Calculated properties

Q: What does r2SCAN give for tetragonal TaMo4 (I4/mmm, tetragonal)?
A: The near-Fermi-level density of states (DOS, window half-width ≈ 0.2 eV) is 0.396 states/eV per atom, the polarization-averaged intraband plasma energy is 6.614 eV, the ħω_p,ab is 6.756 eV, the unscreened plasma frequency along c is 6.322 eV, the bulk resistivity × MFP, directional mean is 9.973 10⁻¹⁶ Ω m² and the ρ0λ within the basal plane is 9.668 10⁻¹⁶ Ω m².

Q: What does r2SCAN give for trigonal MgCdZnO3 (P-3m1, trigonal) (uniaxial strain ε = -1% along [0001])?
A: The total energy per atom referenced to zero strain is 0.810 meV per atom and the tension-positive uniaxial stress is -2.420 GPa.

Q: What does PBEsol give for SrPtZnSi2 (F222)?
A: The near-Fermi-level density of states (DOS, window half-width ≈ 0.4 eV) is 0.350 states/eV per atom and the highest Gamma-point phonon wavenumber of the calculated cell is 369.2 cm^-1.

Task: estimate the HSE06 result for tetragonal Mg2CdO3 (P4/nmm, tetragonal).
Answer: theoretical energy band gap 2.25 eV

Task: estimate the PET-OMAD-S (machine-learned potential) result for hexagonal SrAl2As2 (P6_3/mmc, hexagonal).
Answer: ΔEf -0.66 eV per atom

Task: estimate the HSE06 result for orthorhombic CdZn3SeTe3 (Amm2, orthorhombic).
Answer: theoretical smallest direct gap 1.193 eV

Q: What does PET-OMat-S (machine-learned potential) give for orthorhombic Nb2PtAl3 (Cmmm, orthorhombic) (remark: without LO-TO splitting)?
A: The maximum zone-center phonon frequency (no LO-TO splitting) is 334 cm^-1.

Q: What does HSE06 give for monoclinic CaSiP2O8 (C2/m, monoclinic)?
A: The theoretical energy band gap is 7.49 eV.

Task: estimate the HISS result for A15 Nb3Au ((111) biaxial strain, ε∥ = +3%, ε⊥ = 0) (remark: without LO-TO splitting).
Answer: maximum zone-center phonon frequency (no LO-TO splitting) 268 cm^-1

Task: estimate the r2SCAN+rVV10 result for tetragonal FePd2Pt (P4/mmm, tetragonal).
Answer: near-Fermi-level density of states (DOS, window half-width ≈ 0.4 eV) 0.709 states/eV per atom, spin polarization around the Fermi energy -39.40 %, largest local magnetic moment (spin contribution) 3.566 μ_B and mixing enthalpy with respect to Pm-3m FePt3 and Pm-3m FePd3 -10.97 meV per atom

Task: estimate the SevenNet-l3i5 (machine-learned potential) result for orthorhombic ZrIrRhNi (Pmmm, orthorhombic).
Answer: volume 15.2 Å³ per atom

Q: What does LDA give for trigonal InSiS3 (P-31m, trigonal) ((0001)-plane biaxial strain: +0.5%)?
A: The total energy per atom referenced to zero strain is 0.513 meV per atom and the direction-averaged in-plane stress σip (positive for tension) is 0.783 GPa.

Q: What does TASK give for rhombohedral ZnInAsSe (R3m, rhombohedral)?
A: The CBM effective mass is 0.10 m_0.

Q: What does r2SCAN+rVV10 give for NbNi4 (I4/m)?
A: The bulk resistivity × MFP, c direction is 12.58 10⁻¹⁶ Ω m².

Task: estimate the HSEsol result for orthorhombic Ti3Ir (Immm, orthorhombic).
Answer: theoretical energy band gap 0.00 eV
When Ti3Ir (Pm-3n) is measured, the band gap is 0 eV (a metal, no gap).

Task: estimate the LDA result for hexagonal BaCaBO3F (P-6, hexagonal).
Answer: theoretical energy band gap 3.28 eV